{"formula": "orthorhombic Zr7Ni2Te2", "sg": "Imm2", "xc": "DFT-r2SCAN", "V/N [Å3/atom]": 21.3}
{"formula": "B1 lanthanum monosulphide", "case": "compare: elements", "xc": "DFT (LDA)", "V_LDA [Å3/atom]": 23.98, "energy of formation ΔEf (DFT-LDA) [eV/atom]": -2.293, "experiment": "volume 25.08 Å³/atom (diffraction), formation enthalpy -456 kJ/mol, or -2.363 eV/atom (298 K)"}
{"formula": "orthorhombic LaCrS3", "sg": "Cmcm", "xc": "DFT-r2SCAN", "net magnetization [μB per atom]": 0.60}
{"formula": "PH3", "sg": "Pnma", "xc": "r2SCAN+D4", "formation energy [eV/atom]": -0.02}
{"formula": "cubic Li2EuPb", "sg": "Fm-3m", "xc": "DFT-r2SCAN", "shear modulus [GPa]": 25, "modulus of elasticity in tension [GPa]": 60}
{"formula": "Co5F14", "sg": "P-1", "xc": "r2SCAN+U", "crystal density [g/cc]": 4.09, "ΔE vs. competing phases [meV/atom]": 20}
{"formula": "hexagonal LaNiH7", "sg": "P6_3/mmc", "xc": "DFT-r2SCAN", "formation energy [eV/atom]": -0.15}
{"formula": "rhombohedral Li4NCl", "sg": "R-3m", "xc": "r2SCANh", "V/N [Å3/atom]": 12.4}
{"formula": "trigonal sulphur", "sg": "P3_121", "xc": "r2SCAN+rVV10", "theoretical Eg^dir [eV]": 2.47}
{"formula": "orthorhombic lithium selenogallate", "xc": "r2SCAN+rVV10", "V/N [Å3/atom]": 23.1, "experiment": "volume 22.98 Å³/atom (diffraction)"}
{"formula": "full-Heusler Ba2HgSn", "xc": "DFT-HSE06", "theoretical band gap Eg [eV]": 0.22}
{"formula": "trigonal Co2UO6", "sg": "P-31m", "xc": "r2SCAN+U", "V/N [Å3/atom]": 10.4}
{"formula": "MnCo4P", "sg": "P3m1", "xc": "DFT-r2SCAN", "crystal density [g/cc]": 8.09, "ΔE vs. competing phases [meV/atom]": 152, "E_coh per atom [eV/atom]": 4.42, "electronic density of states at the Fermi level N(EF) [per eV per atom]": 0.65}
{"formula": "LiMnAs", "sg": "P4/nmm", "xc": "DFT-HSE06", "theoretical band gap Eg [eV]": 1.41}
{"formula": "tetragonal LiMg2MnO4", "sg": "P4/mmm", "xc": "r2SCAN+U", "crystal density [g/cc]": 4.06, "electronic density of states at the Fermi level N(EF) [per eV per atom]": 0.07}
{"formula": "tetragonal Mn7Co3Ga2C2", "sg": "I4/mmm", "xc": "DFT-r2SCAN", "maximum magnetic moment on an individual atom [Bohr magnetons]": 3.02, "magnetisation μ0M [T]": 1.42, "magnitude of the spin polarisation of the Fermi-level density of states [%]": 5, "energy of the lowest non-ferromagnetic order relative to the ferromagnetic state [meV per magnetic atom]": -6.1}
{"formula": "orthorhombic cesium fluorosulfonate", "sg": "Ima2", "xc": "DFT-HSE06", "theoretical Eg^dir [eV]": 7.21, "crystal density [g/cc]": 3.27, "ΔE vs. competing phases [meV/atom]": -113}
{"formula": "orthorhombic Sr(OH)F·H2O", "sg": "Pmc2_1", "case": "compare: mixture", "xc": "LDA against the same mixture", "LDA decomposition energy (compound minus competing-phase mixture) [meV/atom]": 21}
{"formula": "tetragonal AcCrAsH", "sg": "P4/nmm", "xc": "DFT-r2SCAN", "crystal density [g/cc]": 7.63, "ΔE vs. competing phases [meV/atom]": 5, "E_coh per atom [eV/atom]": 3.94, "electronic density of states at the Fermi level N(EF) [per eV per atom]": 0.06}
{"formula": "RuSi3C2", "sg": "P-4m2", "xc": "DFT-r2SCAN", "theoretical band gap Eg [eV]": 0.00}
{"formula": "tetragonal GdRu4Si4", "sg": "P4/nmm", "xc": "DFT-PBE", "V/N [Å3/atom]": 15.1}
{"formula": "y-YDS", "case": "gap: HSE06", "xc": "the Bethe-Salpeter equation (on r2SCAN's bands)", "lowest singlet exciton binding energy from the Bethe–Salpeter equation [eV]": 0.939, "energy of the first bright exciton relative to the lowest singlet exciton [meV]": 237, "splitting between the lowest singlet and the first non-dark singlet [meV]": 40, "total oscillator strength per unit volume of the lowest-energy bright exciton [per nm³]": 0.89, "oscillator strength of the first bright exciton along its strongest polarization direction [per nm³]": 2.7, "exciton singlet–triplet splitting [meV]": 98.0}
{"formula": "tetragonal copper iron disulfide", "sg": "P4_12_12", "xc": "DFT-r2SCAN", "maximum magnetic moment on an individual atom [Bohr magnetons]": 3.34, "magnetisation μ0M [T]": 0.00, "energy of the lowest non-ferromagnetic order relative to the ferromagnetic state [meV per magnetic atom]": -441, "experiment": "CuFeS2 (chalcopyrite, tetragonal, I-42d): ordered moment 3.85 μB (for Fe, powder neutron diffraction)"}
{"formula": "V2AlB6", "sg": "C2/m", "xc": "DFT-PBE", "net magnetization [μB per atom]": 0.00}